compound, symmetry, system, experiment, method, remark, result
K2ScF5, P4/mmm, -, -, HSE, -, calculated smallest direct gap 8.328 eV; c11 35.01 GPa; c12 3.85 GPa; c13 6.96 GPa; c33 118.5 GPa; c44 -1.66 GPa
BaSrZn4In2Ga2, Amm2, -, -, r²SCAN, -, calculated energy gap 0.00 eV
Zn5Ag, P4/mmm, -, -, MACE-MPA-0 (machine-learned potential), without LO-TO splitting, maximum zone-center phonon frequency (no LO-TO splitting) 138 1/cm
BaIn2P2, R-3m, -, -, GGA-PBEsol, -, c44 32.86 GPa; ν (Hill average) 0.244; polycrystalline longitudinal elastic wave velocity vl 4.301 km s⁻¹; isotropic aggregate VS 2.502 km s⁻¹; ΘD (elastic) 274.6 K
Cs6OTe2, P-3m1, -, -, GGA-PBEsol, -, lowest ω_opt(Γ) (< 0 if imaginary) 18.76 1/cm; average ε∞ 4.646; mean long-wavelength refractive index 2.155; signed birefringence (nε − nω) 0.007
La4PSbBi2, P2/m, -, -, r2SCAN+D3(BJ), -, calculated energy gap 0.00 eV
ScHfC2, P63/mmc, -, -, r²SCAN, -, density ρ 8.124 g/cm3; average nearest-neighbor distance 2.316 Å; lattice constant a 3.324 Å; lattice parameter c 10.58 Å; average C-site bond length (6 nearest neighbors) 2.330 Å
Zr2TiZn, P42/mmc, lattice parameters set to Zr2TiAu values, -, r²SCAN, -, calculated energy gap 0.00 eV
CaB2Se4, Cccm, -, -, HISS+SOC, doubtful, directional harmonic mean hole mass ⟨1/mh*⟩⁻¹ 0.497 m_0
wolframite indium orthotantalate, P2/c, uniaxially strained by +0.5% along [010], -, r²SCAN, -, εs 17.0
IrCrO4, Cmmm, -, -, LDA, -, net spin moment 0.26 μB per atom
In3Al3Sb2As4, P3m1, -, -, HSE, -, CBM effective mass 0.07 m_0
S (sulphur), Cmcm, -, "S (orthorhombic (rhombic), Fddd): highest zone-centre phonon 477 cm⁻¹ (100 K, Raman-active Ag internal mode, Raman scattering)", r2SCAN+D3(BJ), without LO-TO splitting, maximum zone-center phonon frequency (no LO-TO splitting) 746 1/cm
hexagonal-diamond Ge, P63/mmc, -1% uniaxial strain along [1-100], -, Tersoff (force field), -, "strain energy 1.020 meV atom⁻¹; uniaxial stress (+ tensile, − compressive) -1.443 GPa"
Na2AgAsSe4, I-4, -, -, r²SCAN, doubtful, average ε∞ 6.336; mean long-wavelength refractive index 2.517
α-AuO2F6, -, pressure: 1 GPa, -, BEEF-vdW, -, net spin moment 0.11 μB per atom
MgHgO2, C2/c, -, -, AM05, -, formation enthalpy -1.54 eV atom⁻¹
AgCu2Br4, I-4, -, -, GGA-PBEsol, -, lowest ω_opt(Γ) (< 0 if imaginary) 39.15 1/cm
Ta4W3, P6/mmm, -, -, GGA-PBEsol, -, c33 384.0 GPa; c44 57.28 GPa; ν (Hill average) 0.347; polycrystalline longitudinal elastic wave velocity vl 4.518 km s⁻¹; isotropic aggregate VS 2.187 km s⁻¹; ΘD (elastic) 282.5 K
PbGe5Si2, Pmm2, -, -, PET-OMat-S (machine-learned potential), -, bulk modulus 55 GPa
La2Ge2Se, R-3m, pressure: 8 GPa, -, HSE, -, calculated energy gap 0.00 eV
LaLu2NO2, P-3m1, -, -, BEEF-vdW, -, calculated energy gap 0.00 eV
Ba2AuP, Fm-3m, +0.75% biaxial strain in the (111) plane, -, HISS+SOC, -, calculated energy gap 1.09 eV
Sr4AsBiO, I4mm, -, -, GGA-PBEsol, -, arithmetic mean of the Voigt and Reuss shear moduli 28.33 GPa; Young's modulus E in the Hill approximation 69.67 GPa; c11 87.24 GPa; c12 25.65 GPa; c13 22.28 GPa
CoB2O4, C2/c, -, "a = 9.346, b = 5.62, c = 4.433 Å (on the paper's own axes)", HSE, not the ground state, lattice constant a 9.366 Å; unit-cell parameter b 5.585 Å; lattice parameter c 4.431 Å; density ρ 4.340 g/cm3; average nearest-neighbor distance 1.548 Å; conventional-cell β 107.4 degrees
ordered Ba0.5Ca0.5, Cmmm, -, -, SG4, -, average volume per atom 49.4 Å³ per atom
PtTe2, P-3m1, -, -, GGA-PBEsol, without LO-TO splitting, maximum zone-center phonon frequency (no LO-TO splitting) 170 1/cm
NbAgNi4, F-43m, -, -, r²SCAN, -, bulk modulus 215 GPa
Cd2Zn2Se3Te, Pm, -, -, r²SCAN, -, calculated smallest direct gap 1.214 eV
Ca4AuCu, I422, +2% biaxial strain in the (001) plane, -, vdW-DF3-opt2, -, "near-Fermi-level density of states (DOS, window half-width ≈ 0.2 eV) 0.741 states/eV per atom; strain energy 4.359 meV atom⁻¹; average in-plane normal stress (+ tensile, − compressive) 1.256 GPa"
Cd2SiTe4, I-42m, -, -, GGA-PBEsol, doubtful, directional harmonic mean hole mass ⟨1/mh*⟩⁻¹ 0.511 m_0
W3MoS5Se3, P3m1, uniaxially strained by +0.8% along [11-20], -, GLLB-SC, -, calculated smallest direct gap 1.325 eV